{"compound": "HfTaSnS6", "space_group": "P3m1", "system": "at 1 GPa", "method": "MS2", "density of states within about 0.2 eV of the Fermi level [states/eV per atom]": 0.246}
{"compound": "GaVC2", "space_group": "R3m", "method": "PET-MAD-S 1.6 (machine-learned potential)", "lowest optical phonon at the zone centre (negative if imaginary) [cm⁻¹]": 149.4}
{"compound": "ordered Ga0.75Al0.25As", "space_group": "P-4m2", "system": "+2% biaxial strain in the (001) plane", "method": "GFN1-xTB (tight binding)", "lowest optical phonon at the zone centre (negative if imaginary) [cm⁻¹]": 56.82}
{"compound": "LaBiAl2O6", "space_group": "I-42m", "method": "DFT (PBE)", "energy of formation [eV/atom]": -2.63}
{"compound": "Ni4Mn3SnO12", "space_group": "Im-3", "method": "PBE+U", "net moment [μB/atom]": 0.84}
{"compound": "ordered CuIn0.5Ga0.5O2", "space_group": "Pnnm", "method": "PBE0", "calculated smallest direct gap [eV]": 2.615}
{"compound": "ordered InP0.25As0.5Sb0.25", "space_group": "Pmm2", "system": "+1.2% biaxial strain in the (001) plane", "method": "DFT (PBEsol)", "lattice constant a [Å]": 4.393, "lattice constant b [Å]": 8.822, "lattice constant c [Å]": 6.044, "density [g/cm³]": 5.402, "mean distance to the nearest neighbour [Å]": 2.627, "shortest distance from In to its first shell of neighbours [Å]": 2.557}
{"compound": "CaMgAsBr", "space_group": "Pmm2", "system": "on the lattice of CaMgAsI", "method": "DFT (PBEsol)", "lowest optical phonon at the zone centre (negative if imaginary) [cm⁻¹]": -43.15}
{"compound": "W7Mo", "space_group": "P-4m2", "system": "+3% uniaxial strain along [110]", "method": "EAM (force field)", "energy relative to the unstrained cell [meV/atom]": 14.84, "uniaxial stress, positive in tension [GPa]": 9.688}
{"compound": "Fe2Co", "space_group": "Fmmm", "system": "-0.75% biaxial strain in the (010) plane", "method": "DFT-LDA", "calculated band gap [eV]": 0.00}
{"compound": "pyrite-type platinum diphosphide", "space_group": "Pa-3", "method": "DFT (PBE)", "elastic constant C44 [GPa]": 97.98, "Poisson's ratio (Hill average)": 0.219, "longitudinal speed of sound in a polycrystal [km/s]": 6.151, "transverse speed of sound in a polycrystal [km/s]": 3.690, "elastic Debye temperature [K]": 483.1}
{"compound": "MgCdZn2O4", "space_group": "P3m1", "method": "DFT-LDA", "energy of formation [eV/atom]": -1.91}
{"compound": "SnSiGe2O8", "space_group": "P-1", "system": "-0.5% biaxial strain in the (001) plane", "method": "GW (G₀W₀@PBE)", "calculated smallest direct gap [eV]": 4.042}
{"compound": "CrB-type CuZr", "method": "DFT (PBEsol)", "volume [Å³/atom]": 16.9}
{"compound": "LiBiZr2O6", "space_group": "C2/m", "method": "DFT (PBEsol)", "remark": "doubtful", "hole mass (harmonic mean over directions) [m_e]": 2.140}
{"compound": "Bi3AsSe3", "space_group": "R3m", "method": "GW (G₀W₀@PBE)", "calculated smallest direct gap [eV]": 2.183}
{"compound": "WNbAl10", "space_group": "P312", "system": "-1% uniaxial strain along [0001]", "method": "r2SCAN meta-GGA", "remark": "doubtful", "density of states within about 0.4 eV of the Fermi level [states/eV per atom]": 0.270}
{"compound": "SbNiO3", "space_group": "P4mm", "method": "DFT-LDA", "remark": "doubtful: it includes the strain energy of another functional's geometry", "energy of formation [eV/atom]": -1.05}
{"compound": "ZnTe (zinc telluride)", "method": "SCAN", "volume [Å³/atom]": 28.2, "experiment": "volume = 28.22 Å³/atom (diffraction)"}
{"compound": "MgAl2ZrO6", "space_group": "P4/mmm", "method": "PBE0@PBE", "calculated band gap [eV]": 4.56}
{"compound": "Co2PdNi3", "space_group": "P3m1", "system": "-4.5% biaxial strain in the (0001) plane", "method": "DFT (PBEsol)", "lattice constant a [Å]": 2.411, "lattice constant c [Å]": 12.56, "density [g/cm³]": 10.51, "mean distance to the nearest neighbour [Å]": 2.411, "shortest distance from Pd to its first shell of neighbours [Å]": 2.411, "longest distance from Pd to its first shell of neighbours [Å]": 2.660}
{"compound": "Hf3N2O3", "space_group": "Cmcm", "method": "HSE06@PBE", "calculated smallest direct gap [eV]": 4.895}
{"compound": "LiSbS2", "space_group": "C2/c", "system": "-0.8% uniaxial strain along [010]", "method": "DFT (PBEsol)", "energy relative to the unstrained cell [meV/atom]": 0.325, "uniaxial stress, positive in tension [GPa]": -0.522}
{"compound": "InGa3N3Sb", "space_group": "P3m1", "system": "-1.5% biaxial strain in the (0001) plane, other dimensions held", "method": "rev-vdW-DF2", "density of states within about 0.2 eV of the Fermi level [states/eV per atom]": 0.127, "energy relative to the unstrained cell [meV/atom]": 7.139, "mean in-plane stress, positive in tension [GPa]": -4.818}